Computed values

gray selenium, sheared by +1.5% between the [0001] and [1-100] axes
functional: HSE06+D3
computed lowest direct band-gap energy E_dir: 2.390 eV
strain energy: 0.252 meV per atom
stress in shear: 0.209 GPa
observed: unstrained Se (P3221): smallest direct gap = 1.95 eV (at an unstated temperature)

ScNbO4 (Cmmm), +1.6% uniaxial strain along [100]
functional: HSE06
computed lowest direct band-gap energy E_dir: 3.688 eV
hole eff. mass (directional harmonic avg.): 2.019 m_e
observed: unstrained ScNbO4 (monoclinic wolframite-type, P2/c): band gap = 4.8 eV (powder, UV-vis diffuse reflectance)

LiHTe (Pmc21, no. 26)
functional: HSE06@PBE
computed lowest direct band-gap energy E_dir: 2.740 eV

C3H12AlN (R3m, no. 160), constrained to the C3H12GaN lattice
functional: r2SCAN+D3(BJ)
computed lowest direct band-gap energy E_dir: 6.016 eV

ordered Cs0.5K0.5InF3 (R3, no. 146), (10-10) biaxial strain, ε = +2.4%
functional: PBEsol
computed lowest direct band-gap energy E_dir: 3.252 eV

C6H16Al2Cl4N2 (P-1)
functional: TASK
computed lowest direct band-gap energy E_dir: 8.026 eV

BiSnPS6 (R3, no. 146)
functional: HSE06
computed lowest direct band-gap energy E_dir: 1.647 eV

zircon-type scandium vanadate, (110) biaxial strain, ε = -1.5%
functional: PBEsol
computed lowest direct band-gap energy E_dir: 2.650 eV
observed: unstrained ScVO4 (I41/amd): optical gap = 3.49 eV (77 K, lowest band of the luminescence excitation spectrum)